PbSrO3 [Cmcm] by HSE06 => calculated band gap E_g 2.19 eV; vs measured: PbSrO3 (Pnma): band gap = 1.76 eV (optical)
monoclinic fergusonite-type NbHoO4 by r²SCAN (remark: 4f levels left out) => calculated band gap E_g 4.14 eV; vs measured: band gap = 4.9 eV (monoclinic fergusonite, powder, 300 K, diffuse reflectance)
Na2CuP [Cmcm] by r²SCAN => atomic volume 19.4 Å³ per atom; vs measured: volume = 20.05 Å³/atom (diffraction)
Sc5Pt2Bi [I4/mcm] by r²SCAN => formation energy -0.96 eV/atom